DFT results

GGA-PBE run on Hf2TiCrN4 (P2/m), +1% biaxial strain in the (100) plane finished: volume = 10.6 Å³ per atom
PET-OMAD-S (machine-learned potential) run on Ca2CuO2Cl2 (I4/mmm), -2.4% biaxial strain in the (001) plane finished: volume = 15.4 Å³ per atom [measured: unstrained Ca2CuO2Cl2 (I4/mmm): volume = 15.99 Å³/atom (diffraction)]
GGA-PBEsol run on titanium disulfide (P4_2/nmc), under 8 GPa finished: volume = 16.4 Å³ per atom [measured: TiS2 (C2/m) at ambient pressure: volume = 39.12 Å³/atom (diffraction)]
PET-MAD-S 1.6 (machine-learned potential) run on Cd3Os4Si3 (C2/m) finished: volume = 15.0 Å³ per atom
MACE-MPA-0 (machine-learned potential) run on MoTiSr2S6 (I4/m) finished: volume = 21.6 Å³ per atom
rev-vdW-DF2 run on Sc2Ge2Te5 (P-3m1), (0001) plane strained biaxially by +0.75% finished: volume = 28.8 Å³ per atom
GGA-PBEsol run on BST50 (Pm), under 3 GPa finished: volume = 12.0 Å³ per atom
BLYP run on hafnium germanate (Cmmm) finished: volume = 11.6 Å³ per atom [measured: HfGeO4 (I41/a): volume = 10.34 Å³/atom (diffraction)]
optB86b-vdW run on body-centered cubic lead finished: volume = 30.6 Å³ per atom [measured: Pb (Fm-3m): volume = 30.33 Å³/atom (diffraction)]
GGA-PBEsol run on CuAlCl4 (Cmmm) finished: volume = 20.5 Å³ per atom [measured: CuAlCl4 (Pna21): volume = 25.06 Å³/atom (293 K, diffraction)]
PET-MAD-S 1.6 (machine-learned potential) run on Sn2GeSi (P-4m2) finished: volume = 28.2 Å³ per atom
vdW-DF-cx run on ZrMoSe4 (P-6m2) finished: volume = 22.4 Å³ per atom